crystal & symmetry & case & functional & theoretical smallest valence-to-conduction band gap at the same k-point [eV] & observed \\
\hline
aluminum antimonide & - & - & GW (G0W0 from LDA) & 2.002 & smallest direct gap = 2.22 eV (300 K) \\
GeSSe & Cc & -3% uniaxial strain along [001], other dimensions held & HSE06 & 2.870 & - \\
NaH₂AlCO₅ & Imma, #74 & - & PBE0@PBE & 8.131 & - \\
1T-hafnium diselenide & - & - & HSE06 & 2.155 & smallest direct gap = 2.02 eV (1T, reflectivity) \\
AlSbO4 & P3121 & - & HSE06@PBE & 4.700 & - \\
VTaO₅ & Cmcm, #63 & at p = 6 GPa & PBE0 & 3.262 & - \\
cubic LaAlO3 & Pm-3m & +2.4% biaxial strain in the (111) plane, other dimensions held & HSE06@PBE & 5.173 & unstrained LaAlO3 (R-3c): band gap = 5.6 eV (single crystal, optical measurement) \\
NbLiO₂S & Cc, #9 & - & HSE06@PBE & 2.033 & - \\
phenacite-type germanium(IV) nitride & - & +1.5% biaxial strain parallel to (0001) & PBEsol & 1.640 & - \\
tantalum(V) nitride & Imm2, #44 & +1.5% biaxial strain parallel to (001) & HSE06@PBE & 2.625 & - \\
cubic perovskite lead hafnate & - & - & HSE06 & 3.490 & PbHfO3 (perovskite, Pbam): band gap = 3.4 eV (optical measurement) \\
bismuth(III) phosphate & I4₁/amd, #141 & - & PBE0+D3(BJ)-ATM & 6.583 & - \\
cubic barium titanium oxide & Pm3̄m, #221 & +3% biaxial strain parallel to (110) & HSE06 & 2.798 & unstrained BaTiO3 (Pm-3m): band gap = 3.41 eV (thermal gap from high-temperature equilibrium conductivity (above 600 C), conductivity minimum vs PO2) \\
GeC₃O₈ & C2, #5 & +1.5% biaxial strain parallel to (001) & optB88-vdW & 4.441 & - \\
potassium niobium oxide & P4mm, #99 & -2.4% biaxial strain parallel to (001), zero out-of-plane strain & GW (G0W0 from LDA) & 4.129 & - \\
Zn₃CdMg₂Se₆ & P3m1, #156 & +1% biaxial strain parallel to (112̄0) & PBE0@PBE & 2.686 & - \\
MgZnSe2 & R3m & +1.5% biaxial strain in the (0001) plane & LDA & 1.430 & - \\
SnZn₂SiO₆ & R3, #146 & +2.4% biaxial strain parallel to (0001) & HSE06@PBE & 3.919 & - \\
antimony tritelluride & - & atomically thin sheet, +6% in-plane biaxial strain & r²SCAN+D3(BJ) & 0.909 & - \\
Zr₂LaKO₆ & I4̄2m, #121 & - & HSE06 & 5.261 & - \\
TiGeO₄ & Cmmm, #65 & +1.6% biaxial strain parallel to (001) & GLLB-SC & 3.080 & - \\
elpasolite cesium sodium yttrium chloride & - & at p = 0.5 GPa & LDA & 4.870 & - \\
LaSb3O8 & Cm & on the lattice of LaBi3O8 & HSE06@PBE & 2.907 & - \\
GaInS₂ & P6̄m2, #187 & -2.25% strain along [11̄00], no Poisson relaxation & PBE+D3(BJ) & 1.205 & - \\
IGZO & R3m, #160 & +1.5% biaxial strain parallel to (0001), zero out-of-plane strain & PBE & 1.027 & unstrained InGaZnO4 (R-3m): band gap = 3.5 eV (single crystal) \\
alpha-LiSiNO & - & uniaxial strain ε = -3.6% along [010] & HSE06@PBE & 7.128 & - \\
Cd₂KRbF₆ & P4/mmm, #123 & - & HSE06@PBE & 6.706 & - \\
ZnMgO₂ & P3m1, #156 & - & WC & 1.714 & ZnMgO2 (alloy, P63mc): band gap = 4.5 eV (film) \\
SnO2 & Fd-3m & - & GW (G0W0 from PBEsol) & 3.751 & SnO2 (P42/mnm): band gap = 3.6 eV (bulk) \\
HZO & Pc, #7 & - & HSE06 & 5.903 & - \\
molybdenum ditelluride & - & atomically thin sheet, +4.8% uniaxial strain along the shortest lattice vector & LDA & 1.044 & - \\
Li4Ga4SSe7 & P3m1 & on the lattice of In4Ga4SSe7 & r²SCAN+D3(BJ) & 0.291 & - \\